Calculated properties

Formula & Space group & Method & Remark & Volume [Å3/atom] & measured \\
\hline
Cd$_{3}$S$_{3}$TeZn & R3m & PET-MAD-S 1.6+D3(BJ) (machine-learned potential) & - & 25.6 & - \\
ordered Sn$_{0.5}$Ge$_{0.5}$ & Fmmm & PET-OMat-S (machine-learned potential) & - & 24.2 & - \\
B1 NSc & - & CHGNet 0.3.0 (machine-learned potential) & - & 11.6 & volume = 11.39 Å³/atom (diffraction) \\
Al$_{2}$N$_{6}$Sc$_{3}$Y & Pm & r²SCAN & - & 11.6 & - \\
As$_{4}$Ta$_{5}$ & I4/m & PBEsol & - & 18.0 & volume = 18.29 Å³/atom (diffraction) \\
ordered Hf$_{0.5}$Ti$_{0.5}$Ge & Amm2 & MACE-MPA-0 (machine-learned potential) & doubtful & 17.4 & - \\
Al$_{2}$B$_{4}$Mn$_{3}$V & Cm & PBEsol & - & 9.1 & - \\
Ti3InN & Pm-3m & PBEsol & - & 14.3 & - \\
Ca$_{2}$Ir$_{2}$O$_{5}$S & Cm & PBE & - & 12.8 & - \\
Ag2CuSn & Pmn21 & SevenNet-0 (machine-learned potential) & - & 17.8 & - \\
Ag$_{2}$CsKTe$_{4}$Ti & Pma2 & PET-OMat-S+D3(BJ) (machine-learned potential) & - & 33.0 & - \\
ordered WGe$_{0.5}$Si$_{1.5}$ & Amm2 & PBE & - & 14.1 & - \\